First-principles data

Formula & Space group & System & Functional & Remark & Result & expt. \\
\hline
CoPt4 & I4/mmm & - & PBEsol & - & density of states within about 0.4 eV of the Fermi level 1.272 states/eV per atom; spin polarisation near the Fermi level -15.97 %; largest spin moment on one atom 1.964 μB & - \\
FeCo2Si & Fm-3m & - & PBEsol+DMFT & - & largest lasting moment of a d shell in the paramagnet 2.484 μB; largest instantaneous moment of a d shell 2.697 μB & - \\
wurtzite BP & - & - & DD-r²SCANH & - & computed widest gap near the Fermi level 1.776 eV; computed gap between filled and empty levels 1.776 eV & BP (F-43m): band gap = 2.0 eV (300 K) \\
ordered PtGe0.5Sn0.5 & Pmmn & (100)-oriented surface, 4.0 Å film & r2SCAN & - & surface energy 0.84 J/m2 & - \\
CrTlO2Cl2 & Pmm2 & free-standing 2D crystal, 1 layer & LDA & doubtful & ionization energy 5.90 eV & - \\
Hf6CN5 & Cmmm & (010) surface, 13.6 Å film & WC & - & computed band gap 0.00 eV & - \\
Al3RhRu2 & P4/mmm & gold substitutional on rhodium, 1 in 4 & r2SCAN & - & lattice constant a 2.998 Å; lattice constant c 8.959 Å; mean distance from the doped site to its 8 nearest neighbours 2.699 Å; change in volume per atom 1.402 % & - \\
LiTlSe2 & I-42d & (110) surface, 6.3 Å film & sX-LDA & - & ionization energy 6.30 eV & - \\
ScSbS2 & C2/c & - & PET-OMAD-S (machine-learned potential) & - & bulk modulus 61 GPa & - \\
TaRhAl2 & P4/mmm & - & PBEsol & - & bulk modulus 184 GPa & - \\
Pd4Sr2As3Sb & P-4m2 & neutral antimony-on-palladium antisite defect (site 1 of 3), 30-atom cell & r2SCAN & - & density of states within about 0.4 eV of the Fermi level 0.420 states/eV per atom & - \\
AgRuTi4 & P4/mmm & - & PET-OMAD-S (machine-learned potential) & without LO-TO splitting & highest zone-center phonon frequency 324 cm-1 & - \\
Cd3PbSe2Te2 & Cm & arsenic substitutional on tellurium (next to 4 Cd), 1 in 8 & PET-OMat-S (machine-learned potential) & - & substitution energy 1.12 eV & - \\
Pd2Pt8Rh & C2/m & (100)-oriented surface, 13.6 Å film & PBEsol & - & surface energy 2.16 J/m2 & - \\
ZnSe & Pmmn & (010)-oriented surface, 12.3 Å film & r²SCAN+D3(BJ) & - & computed smallest direct gap 2.170 eV & bulk ZnSe (F-43m): band gap = 2.6 eV (300 K) \\
Hf4ZrS4Se6 & Cm & sheet, 2 layers & rVV10 & - & cleavage energy 0.42 J/m2 & - \\
ordered Mg0.5Hg0.5Te & Pmn21 & - & WC & - & hole mass (harmonic mean over directions) 0.445 m_e & - \\
ordered Cs2S0.5Se0.5 & R-3m & nitrogen substitutional on sulfur, 1 in 4 & MS-B86bl & doubtful: it includes the strain energy of another functional's geometry & substitution energy 5.52 eV & - \\
ordered Sn0.6Si0.1Ge0.3 & Imm2 & - & PET-OMAD-S (machine-learned potential) & - & shear modulus (Hill average) 21.29 GPa; Young's modulus (Hill average) 55.72 GPa; highest zone-centre vibration of the computed cell 323.7 cm⁻¹; energy of mixing from Sn3Si2 and Sn3Ge2 in the Imma structure 1.955 meV/atom; Poisson's ratio (Hill average) 0.309; Vickers hardness (empirical estimate) 3.215 GPa & - \\
Mo3S2Se3Te & Cm & free-standing 2D crystal, 1 layer & r²SCAN+D3(BJ)-ATM+SOC & - & hole mass (harmonic mean over directions) 0.614 m_e & - \\
Nb3VO10 & Pm & - & SOGGA & doubtful: it includes the strain energy of another functional's geometry & energy of mixing from V2O5 and Nb2O5 in the Pmmn structure 11.97 meV/atom & - \\
tetragonal AgCs2F4 & - & (100)-oriented surface, 11.1 Å film & LDA & - & surface energy 0.38 J/m2 & - \\
Co7Cu & R-3m & - & r²SCAN+rVV10 & - & density of states within about 0.4 eV of the Fermi level 0.725 states/eV per atom; spin polarisation near the Fermi level -64.40 %; largest spin moment on one atom 1.916 μB & - \\
Zn2NiSr2P3 & P63/mmc & gold substitutional on zinc, 1 in 12 & r2SCAN & - & lattice constant a 4.015 Å; lattice constant c 23.24 Å; mean distance from the doped site to its 4 nearest neighbours 2.563 Å; change in volume per atom 0.519 % & - \\